Calculated properties

crystal, space group, system, method, remark, result, measured
MnIn2TiO6, P-6m2, "-3% strain along the [11-20] axis, no transverse cell relaxation", revPBE, -, largest single-site spin moment (m_max) 3.284 Bohr magnetons, -
RbInS2, I-42d, -, DFT-PBEsol, -, harmonic average of the effective mass of holes over crystal directions 0.760 m_0, -
Ni2CoAl, P3m1, at a pressure of 2.5 GPa, BLYP, -, "near-Fermi-level density of states (DOS, window half-width ≈ 0.2 eV) 1.099 states/eV per atom; average Fermi velocity 2.259 10⁵ m/s; spin polarization P close to the Fermi level -43.02 %; largest single-site spin moment (m_max) 1.132 Bohr magnetons", -
Ba2NiTl2O6, Aea2, -, PBE+U, -, largest single-site spin moment (m_max) 1.710 Bohr magnetons, -
Hf3TiB4, Cmmm, at a pressure of 9 GPa, DFT-PBEsol, -, "near-Fermi-level density of states (DOS, window half-width ≈ 0.2 eV) 0.502 states/eV per atom", -
NbMo2TaS8, P-6m2, -, PBE+D3(BJ), -, mean atomic volume 18.0 Å3/atom, -
NiSi2, Fm-3m, "+3% biaxial strain in the (001) plane, other dimensions held", DFT-PBE, without LO-TO splitting, ω_max(Γ) 295 cm^-1, -
cubic BaZrO3, Pm-3m, -2.4% uniaxial strain along [110], DFT-PBEsol, -, mean atomic volume 14.6 Å3/atom, unstrained BaZrO3 (Pm-3m): volume = 14.73 Å³/atom (diffraction)